PET-OMAD-S (machine-learned potential) gives Cs3BiSbBr9 (space group P3m1) (-1.2% uniaxial strain along [1-100]) an average volume per atom of 37 Å³/atom.
PET-MAD-S 1.6 (machine-learned potential) predicts that hexagonal MoSi₂ has an average volume per atom of 13 Å³/atom. Experimentally, MoSi2 (I4/mmm) has a volume of 13.42 Å³/atom (diffraction).
rSCAN predicts that NbMo (space group Pm-3m) has an average volume per atom of 17 Å³/atom.
DFT (PBEsol) predicts that InFe3O6 (space group R3) (+2% biaxial strain in the (0001) plane) has an average volume per atom of 11 Å³/atom.
DFT (PBEsol) predicts that rhombohedral CdS₂Sn (space group R3̄m) has an average volume per atom of 22 Å³/atom.
PET-OMat-S (machine-learned potential) predicts that trigonal BeS₄Zn₃ (space group P3m1) (+2% biaxial strain in the (11-20) plane) has an average volume per atom of 19 Å³/atom.
PBE+D3(BJ) gives trigonal ordered In₀.₇₅Ga₀.₂₅Se₀.₅S₀.₅ (space group P3m1) (+3% biaxial strain in the (0001) plane) an average volume per atom of 27 Å³/atom.
rigid-ion Morse (force field) gives orthorhombic ordered Sn₀.₂₅Ge₀.₂₅Si₀.₅O₂ (space group Imm2) an average volume per atom of 10 Å³/atom.
DFT (PBE) gives trigonal ordered In₀.₅Ga₀.₂₅Al₀.₂₅N (space group P3m1) (+1% biaxial strain in the (11-20) plane) an average volume per atom of 14 Å³/atom.
DFT (PBE) gives tetragonal CuIn₈Mn₂Zn (space group P422) an average volume per atom of 21 Å³/atom.
PET-OMat-S (machine-learned potential) predicts that tetragonal B₂CNi₂Y (space group I4/mmm) has an average volume per atom of 11 Å³/atom.
DFT-LDA gives trigonal GaIn₅P₆ (space group P3m1) an average volume per atom of 24 Å³/atom.